Simulation summary

Crystal; Symmetry; Case; Method; Remark; Result; expt.
rhombohedral LaBi8Fe7(BO3)16; R-3; -; r2SCAN+U; with spin-orbit coupling; formation energy ΔEcp relative to the most competing phases 33 meV/atom; -
orthorhombic K2CaTaAs3; Pnma; -; r²SCAN; -; "ρ 4.00 g/cm3; formation energy ΔEcp relative to the most competing phases 95 meV/atom; cohesive energy (E_coh) 3.64 eV atom⁻¹"; -
CsAcTe2; R-3m; -; r2SCAN+rVV10; -; net spin moment 0.00 Bohr magnetons per atom; -
BiSb3Te6; R-3m; -; HSE06; -; "theoretical minimum direct band gap 0.57 eV; theoretical fundamental gap including spin–orbit effects 0.06 eV"; BiSb3Te6 (alloy, R-3m): band gap 0.17 eV (FTIR absorption edge)
monoclinic Ca8As2S5; C2/m; spin-unpolarized; r²SCAN; -; theoretical minimum direct band gap 0.93 eV; -
triclinic Fr5SbTe4; P1; -; r2SCAN+D4; -; compression modulus 6 GPa; -
monoclinic Sc5SiSe5; C2/m; -; r2SCAN+rVV10; -; net spin moment 0.00 Bohr magnetons per atom; -
rhombohedral MgZnO2; R-3m; -; r²SCAN; -; "G-modulus 92 GPa; elastic modulus (E) 236 GPa"; -
rhombohedral TlFe(CO3)(SeO3); R3; -; r2SCAN+U+rVV10; -; "G-modulus 17 GPa; elastic modulus (E) 45 GPa"; -
tetragonal NaGdTiO4; P-421m; (001) surface plane; r²SCAN; -; VBM depth below vacuum 5.15 eV; -
monoclinic Cr3Nb9S16; P21; -; r²SCAN; -; volume per atom 17.6 A^3/atom; -
trigonal Li13InNb14O28; P-3; -; r²SCAN; -; "G-modulus 90 GPa; elastic modulus (E) 227 GPa"; -
trigonal LiTl5Sr9O12; P31m; -; r2SCAN+rVV10; -; net spin moment 0.00 Bohr magnetons per atom; -
trigonal arsenic(III) telluride; P-31c; scheme: MBD-FI, parts: layers; HSE06 without dispersion (on r2SCAN+rVV10's structures); -; exfoliation energy (HSE06, no vdW correction) 0.0 meV Å⁻²; -
monoclinic CaMgAl2Si2N6; Pc; -; r²SCAN; -; ΔHf -1.47 eV atom⁻¹; -
tetragonal Fe3Al2Si3; P-4n2; -; r²SCAN; -; "ρ 5.22 g/cm3; formation energy ΔEcp relative to the most competing phases 127 meV/atom; cohesive energy (E_coh) 4.56 eV atom⁻¹"; -